First-principles data

| formula | space group | system | experiment | method | remark | result |
|---|---|---|---|---|---|---|
| ordered Zr0.5Ti0.5Si (0 1 0) | P21/m, no. 11 | film 7.4 angstroms in thickness | - | GGA-PBEsol | - | work function 3.77 eV |
| ordered Ga0.5Al0.5N | P3m1, no. 156 | H_i^×, 36 atoms per supercell | - | LAK | - | calculated widest gap near the Fermi level 3.148 eV; calculated gap between filled and empty levels 0.000 eV |
| YSiGeTaO8 | I-4m2, no. 119 | - | - | MACE-MPA-0 (machine-learned potential) | - | elastic constant C44 52.47 GPa; highest zone-centre vibration of the computed cell 859.9 cm⁻¹; energy of mixing from YSi2TaO8 and YGe2TaO8 in the I-4m2 structure 6.639 meV/atom; Poisson's ratio (Hill average) 0.328; longitudinal speed of sound in a polycrystal 6.857 km/s; transverse speed of sound in a polycrystal 3.473 km/s |
| Fe3CoPtNi | P3m1 | neutral Ni vacancy, 36-atom cell, from the pure elements | - | r2SCAN+rVV10 | doubtful: it includes the strain energy of another functional's geometry | formation energy 1.03 eV |
| ferrous chloride | R-3m, no. 166 | sheet, 2 ML | - | GGA-PBE | - | density of states within about 0.2 eV of the Fermi level 0.847 states/eV per atom; spin polarisation near the Fermi level -100 %; largest spin moment on one atom 3.409 μB |
| Al | - | (11-20) film, about 10 Å thick, with W for the outermost Al | - | RPBE | - | density of states within about 0.2 eV of the Fermi level 0.603 states/eV per atom |
| rutile hafnium oxide (0 0 1) | - | film 6.4 angstroms in thickness | HfO2 (phase not stated): electron affinity 2.5 eV | HSE06@PBE | - | electron affinity 1.87 eV |
| gold (1 1 0) | - | film 13.0 angstroms in thickness | work function 5.37 eV (fcc, (110) face) | GGA-PBE | - | work function 4.94 eV |
| ordered SnS1.75Se0.25 | Cm, no. 8 | sheet, 1 layer thick | - | SevenNet-l3i5+D3(BJ) (machine-learned potential) | - | cleavage energy 0.33 J/m2 |
| ordered Bi2Se2.5Te0.5 | C2/m, no. 12 | sheet, 2 ML | - | DFT-LDA | - | calculated band gap 0.41 eV |
| NbWGeSi3 (0 1 0) | Amm2, no. 38 | film 4.6 angstroms in thickness | - | GGA-PBEsol | - | mean distance to the nearest neighbour 2.531 Å; distance between the film's outermost nuclei 2.615 Å; shortest distance between two atoms 2.489 Å |
| MgZn2O3 | I-4m2 | neutral O vacancy (next to 4 Zn), under -2.4% of biaxial strain in the (001) plane, 30-atom cell, from the pure elements | - | GGA-PBEsol | - | formation energy 3.69 eV |
| intermetallic ZrCu2Cd (1 1 0) | Fm-3m, no. 225 | film 9.1 angstroms in thickness | - | PW91 | doubtful: it includes the strain energy of another functional's geometry | surface energy 1.60 J/m2 |
| ZrNbBSi (11-20) | R3m, no. 160 | film 6.8 angstroms in thickness | - | RPBE | - | density of states within about 0.2 eV of the Fermi level 0.763 states/eV per atom |
| Ba2F2BrI | P4mm, no. 99 | - | - | GGA-PBEsol | - | lattice constant a 4.500 Å; lattice constant c 7.844 Å; density 5.430 g/cm³; mean distance to the nearest neighbour 2.908 Å; mean distance from Br to its 8 nearest neighbours 3.405 Å |
| ordered SnS1.5Se0.5 | Pm, no. 6 | sheet, 4 ML | - | HSE06 hybrid DFT | - | calculated band gap 1.50 eV |